Calculated properties

monoclinic ordered ZnS0.25Se0.75 (space group Pm)
functional: DFT-PBEsol
relative energy vs. Pmn21 ordering: 3.289 meV atom⁻¹

tetragonal PdMoTiHf (space group P4mm)
functional: DFT-HSE06
remark: doubtful: it includes the strain energy of another functional's geometry
formation energy from the elements: -0.48 eV per atom

monoclinic C2CuN2Se2 (space group C2/m), at 1 GPa
functional: r2SCAN+D3(BJ)
remark: doubtful
net spin moment: 0.07 μB/atom

hexagonal CrCuO2 (space group P6_3/mmc), magnetic configuration: parallel
functional: DFT-r2SCAN
largest atomic spin magnetic moment: 2.752 μ_B
experimental value: CrCuO2 (R-3m): ordered moment = 2.8 μB (for Cr, give or take 0.2, the largest moment of an elliptical helix, at 5 K, by neutron diffraction, on a single crystal)

Mn3Ge (space group Pm-3m), +3% shear strain between [001] and [110]
functional: DFT-PBEsol
mean density of states in a window of roughly ±0.2 eV centred on EF: 1.130 states/eV per atom
avg. Fermi velocity vF: 1.846 10⁵ m/s
spin polarisation near the Fermi level: 62.10 %
largest atomic spin magnetic moment: 1.670 μ_B
total energy per atom referenced to zero strain: 4.634 meV atom⁻¹
shear stress σs: 4.218 GPa
experimental value: Mn3Ge (P63/mmc): ordered moment = 2.5 μB (for Mn, roughly, at 100 K, by neutron diffraction, on a powder)

rhombohedral Ru9ScY2 (space group R-3m)
functional: DFT-PBEsol
atomic volume: 16.5 Å^3/atom

monoclinic In5Ag3 (space group Cm)
functional: HISS
remark: doubtful
mean density of states in a window of roughly ±0.2 eV centred on EF: 0.286 states/eV per atom

cubic HgIr7 (space group Fm-3m)
functional: DFT-r2SCAN
B0: 325 GPa

HfTiZr2Ta4Ge4 (space group P4mm), +2% uniaxial strain along [100]
functional: OFR2
mean density of states in a window of roughly ±0.4 eV centred on EF: 0.534 states/eV per atom

trigonal FeSb2O6 (space group P-31c)
functional: DFT-r2SCAN
mean density of states in a window of roughly ±0.4 eV centred on EF: 0.280 states/eV per atom
spin polarisation near the Fermi level: -82.48 %
largest atomic spin magnetic moment: 3.870 μ_B

tetragonal GaHg2LiTe4 (space group I-4)
functional: PBEsol+D3(BJ)
remark: doubtful: it includes the strain energy of another functional's geometry
formation energy from the elements: -0.30 eV per atom

tetragonal Ca2HFBr2 (space group P-4m2)
functional: DFT-PBEsol
remark: doubtful: it relaxed to a cell whose proportions differ from the given one's by over 8%
calculated smallest direct gap: 4.054 eV

rhombohedral SnMn2MgO6 (space group R3)
functional: DFT-r2SCAN
largest atomic spin magnetic moment: 4.254 μ_B

hexagonal Zr5Ge (space group P-62m)
functional: DFT-PBEsol
mean density of states in a window of roughly ±0.2 eV centred on EF: 1.002 states/eV per atom
Voigt–Reuss–Hill shear modulus: 39.89 GPa
VRH-averaged elastic modulus E: 106.5 GPa
C11: 146.2 GPa
C12: 76.82 GPa
C13: 88.36 GPa

rhombohedral In2YRbBr6 (space group R3)
functional: optB88-vdW
calculated VBM–CBM gap: 3.28 eV

orthorhombic CSi5 (space group C222), biaxial ε∥ = +3%, (010) plane
functional: GFN1-xTB (tight binding)
atomic volume: 18.4 Å^3/atom

tetragonal Ga2CdSiAs4 (space group I-42m)
functional: PET-OMat-S+D3(BJ) (machine-learned potential)
remark: without LO-TO splitting
highest phonon wavenumber at q = 0 (without LO–TO splitting): 386 1/cm

orthorhombic NiGeF4 (space group Pmn2_1)
functional: DFT-PBEsol
remark: doubtful
electron effective mass m*: 5.44 m_0

triclinic C10H9N3 (space group P-1), at 1.5 GPa
functional: optB88-vdW
calculated smallest direct gap: 2.664 eV

cubic Si (space group Ia-3), -1.5% strain applied along the [110] axis
functional: spline MEAM (force field)
atomic volume: 16.9 Å^3/atom
experimental value: unstrained Si (Ia-3): volume = 18.26 Å³/atom (diffraction)

tetragonal Tl5CoFe4 (space group P4/mmm)
functional: DFT-PBEsol
formation energy from the elements: 0.65 eV per atom

monoclinic Zn4HgS2Te3 (space group Cm)
functional: AM05
calculated smallest direct gap: 0.727 eV

monoclinic Zn4Cu2La3 (space group C2/m)
functional: DFT-r2SCAN
atomic volume: 21.9 Å^3/atom

La3RuSn (space group Pm-3m), at 2 GPa
functional: vdW-DF-cx
atomic volume: 30.5 Å^3/atom